NiMn2Cr (space group P4/mmm) by optPBE-vdW (remark: doubtful) → calculated band gap 0.00 eV
ordered Mg0.5Zn0.5O (space group Cmmm), -1.5% biaxial strain in the (001) plane by r²SCAN0 → calculated smallest direct gap 4.785 eV [measured: Mg0.5Zn0.5O (alloy, P63mc): band gap 4.5 eV (film)]